DFT results

TlAlSSe in R3m, ε_biax = +2.25% in the (0001) plane by PBEsol -> cell parameter a 3.737 Å, c-axis lattice parameter 22.24 Å, density ρ 6.340 g/cm³, mean nearest-neighbour distance 2.689 Å, minimum first-shell distance around Se 2.580 Å, largest Se–ligand distance in the first coordination shell 2.580 Å
AuAg2In in P3m1, -1.2% biaxial strain in the (11-20) plane by PBE -> cell parameter a 3.078 Å, c-axis lattice parameter 9.316 Å, density ρ 11.26 g/cm³, mean nearest-neighbour distance 2.905 Å, minimum first-shell distance around In 2.949 Å, largest In–ligand distance in the first coordination shell 3.161 Å
Fe3NiB4 in Pm, ε_biax = +1.6% in the (010) plane by PBE -> cell parameter a 4.057 Å, b-axis length 2.914 Å, c-axis lattice parameter 5.501 Å, density ρ 6.880 g/cm³, mean nearest-neighbour distance 1.960 Å, minimum first-shell distance around Fe 2.118 Å
KLaAu4O8 in I-4, +1% biaxial strain in the (001) plane by PBEsol -> cell parameter a 6.272 Å, c-axis lattice parameter 10.10 Å, density ρ 9.143 g/cm³, mean nearest-neighbour distance 2.093 Å, minimum first-shell distance around O 2.002 Å, largest O–ligand distance in the first coordination shell 2.013 Å
Pt3Cd3Ga2 in Pmm2 by PBEsol -> cell parameter a 4.313 Å, b-axis length 5.795 Å, c-axis lattice parameter 5.393 Å, density ρ 13.08 g/cm³, mean nearest-neighbour distance 2.729 Å
TaNbO5 in Pmn21, -1.5% biaxial strain in the (010) plane by PBEsol -> cell parameter a 3.776 Å, b-axis length 3.939 Å, c-axis lattice parameter 12.76 Å, density ρ 6.192 g/cm³, mean nearest-neighbour distance 1.863 Å, minimum first-shell distance around Nb 1.786 Å
LiGaO2 in P3m1 by PBE -> cell parameter a 3.159 Å, c-axis lattice parameter 5.195 Å, density ρ 4.020 g/cm³, mean nearest-neighbour distance 1.857 Å; vs measured: LiGaO2 (orthorhombic, class 2mm, Pna21): density 4.19 g/cm³
Ag2Au2SSe in Amm2 by PBE -> cell parameter a 7.919 Å, b-axis length 4.541 Å, c-axis lattice parameter 7.930 Å, density ρ 8.394 g/cm³, mean nearest-neighbour distance 2.453 Å
Fe5Co2Pd2Ni in Amm2 by PBEsol -> cell parameter a 2.687 Å, b-axis length 4.141 Å, c-axis lattice parameter 21.43 Å, density ρ 9.311 g/cm³, mean nearest-neighbour distance 2.427 Å
TiWO5 in Pmm2 by r²SCAN -> cell parameter a 3.815 Å, b-axis length 12.67 Å, c-axis lattice parameter 3.811 Å, density ρ 5.620 g/cm³, mean nearest-neighbour distance 1.816 Å, minimum first-shell distance around Ti 1.741 Å
HgZnSeTe in R3m by PBE -> cell parameter a 4.377 Å, c-axis lattice parameter 21.74 Å, density ρ 6.524 g/cm³, mean nearest-neighbour distance 2.646 Å
ThCu2Sn2 in P4/nmm, ε_biax = +1% in the (001) plane by r²SCAN -> cell parameter a 4.485 Å, c-axis lattice parameter 10.39 Å, density ρ 9.478 g/cm³, mean nearest-neighbour distance 2.712 Å, largest Th–ligand distance in the first coordination shell 3.528 Å, (001) out-of-plane strain -1.413 %
Mg2CoB2O6 in Pnnm by PBE+U -> cell parameter a 4.540 Å, b-axis length 5.484 Å, c-axis lattice parameter 8.490 Å
SrBaZr2O6 in P4/mmm by PBEsol -> cell parameter a 4.162 Å, c-axis lattice parameter 8.322 Å, density ρ 5.798 g/cm³, mean nearest-neighbour distance 2.244 Å, minimum first-shell distance around Sr 2.903 Å, largest Sr–ligand distance in the first coordination shell 2.943 Å
B2 ScAg by PBEsol -> cell parameter a 3.382 Å, density ρ 6.559 g/cm³, mean nearest-neighbour distance 2.929 Å; vs measured: a = 3.412 Å (experimental lattice constant quoted from earlier work)
2H-CuAlO2 in P63/mmc by PBEsol -> cell parameter a 2.857 Å, c-axis lattice parameter 11.34 Å, density ρ 5.075 g/cm³, mean nearest-neighbour distance 1.878 Å; vs measured: a = 2.863, c = 11.314 Å (delafossite, 2H); CuAlO2 (delafossite, R-3m): density 5.06 g/cm³
K2CoI4 in P21/m, -0.8% biaxial strain in the (001) plane by PBEsol -> cell parameter a 7.474 Å, b-axis length 7.849 Å, c-axis lattice parameter 9.775 Å, density ρ 3.949 g/cm³, mean nearest-neighbour distance 2.812 Å, minimum first-shell distance around Co 2.533 Å
α-quartz SiO2, at 10 GPa by PBE -> cell parameter a 4.669 Å, c-axis lattice parameter 5.265 Å, density ρ 3.011 g/cm³, mean nearest-neighbour distance 1.615 Å, minimum first-shell distance around O 1.615 Å, largest O–ligand distance in the first coordination shell 1.624 Å; vs measured: SiO2 (low quartz (trigonal), P3121) at ambient pressure: a = 4.91, c = 5.4 Å (low-temperature form, called beta in source); SiO2 (quartz, P3121) at ambient pressure: density 2.6 g/cm³ (citrine variety)
Ti3Fe6Sn2C in P-3m1 by PBEsol -> cell parameter a 4.116 Å, c-axis lattice parameter 9.901 Å, density ρ 8.325 g/cm³, mean nearest-neighbour distance 2.291 Å
trigonal GeSb4Te7 by rVV10 -> cell parameter a 4.377 Å, c-axis lattice parameter 23.96 Å, density ρ 6.068 g/cm³, mean nearest-neighbour distance 3.073 Å; vs measured: a = 4.21, c = 23.65 Å (hexagonal), density 6.503 g/cm³ (trigonal, calculated from lattice parameters)
RbAu3Se2 in P-3m1, ε_biax = +2.4% in the (0001) plane by PBEsol -> cell parameter a 6.157 Å, c-axis lattice parameter 5.173 Å, density ρ 8.158 g/cm³, mean nearest-neighbour distance 2.653 Å, minimum first-shell distance around Se 2.451 Å, largest Se–ligand distance in the first coordination shell 2.451 Å; vs measured: unstrained RbAu3Se2 (P-3m1): a = 6.112 Å (single crystal, single-crystal diffraction)
ScIn2YN4 in P3m1 by r²SCAN -> cell parameter a 3.652 Å, c-axis lattice parameter 10.96 Å, density ρ 5.502 g/cm³, mean nearest-neighbour distance 2.153 Å, minimum first-shell distance around In 2.183 Å, largest In–ligand distance in the first coordination shell 2.200 Å
TiNb4CN4 in C2/m, +2% axial strain in the [100] direction by r²SCAN -> cell parameter a 10.55 Å, b-axis length 3.079 Å, c-axis lattice parameter 7.642 Å, density ρ 7.560 g/cm³, mean nearest-neighbour distance 2.158 Å, minimum first-shell distance around N 2.131 Å
Mg2CdZn3O6 in Pmmm, +1.6% biaxial strain in the (001) plane by r²SCAN -> cell parameter a 3.103 Å, b-axis length 4.456 Å, c-axis lattice parameter 9.109 Å, density ρ 5.974 g/cm³, mean nearest-neighbour distance 2.129 Å, minimum first-shell distance around O 2.087 Å
Zr2MoN3 in P-3m1, -1.6% axial strain in the [0001] direction by PBEsol -> cell parameter a 3.199 Å, c-axis lattice parameter 7.450 Å, density ρ 8.057 g/cm³, mean nearest-neighbour distance 2.212 Å, minimum first-shell distance around Zr 2.219 Å, largest Zr–ligand distance in the first coordination shell 2.272 Å
Mo3VS4Se4 in P3m1, ε_biax = -0.5% in the (0001) plane by PBE+D3(BJ) -> cell parameter a 3.196 Å, c-axis lattice parameter 24.68 Å, density ρ 5.956 g/cm³, mean nearest-neighbour distance 2.425 Å, minimum first-shell distance around Mo 2.398 Å, largest Mo–ligand distance in the first coordination shell 2.522 Å
Ti2V8MnBi5 in I422 by PBE -> cell parameter a 10.43 Å, c-axis lattice parameter 5.373 Å
ilmenite TiFeO3 in R-3 by PBE -> cell parameter a 5.084 Å, c-axis lattice parameter 14.09 Å, density ρ 4.791 g/cm³, mean nearest-neighbour distance 1.935 Å; vs measured: a = 5.088, c = 14.18 Å (ilmenite, 298 K, neutron diffraction), density 4.75 g/cm³ (298 K)
CdGa in Pnma by r²SCAN (remark: doubtful) -> cell parameter a 5.758 Å, c-axis lattice parameter 7.092 Å
Ga2AlN3 in R3 by PBE -> cell parameter a 5.520 Å, c-axis lattice parameter 15.53 Å, density ρ 5.067 g/cm³, mean nearest-neighbour distance 1.930 Å, minimum first-shell distance around Ga 1.952 Å, largest Ga–ligand distance in the first coordination shell 1.981 Å
TaSbO5 in I4mm, at 2 GPa by r²SCAN -> cell parameter a 5.278 Å, c-axis lattice parameter 9.123 Å, density ρ 5.001 g/cm³, mean nearest-neighbour distance 1.887 Å, minimum first-shell distance around Sb 1.903 Å, largest Sb–ligand distance in the first coordination shell 1.904 Å
LuAgV4O12 in P-1, ε_biax = -1% in the (001) plane by PBEsol -> cell parameter a 5.509 Å, b-axis length 7.025 Å, c-axis lattice parameter 7.176 Å, density ρ 4.340 g/cm³, mean nearest-neighbour distance 1.759 Å, minimum first-shell distance around O 1.617 Å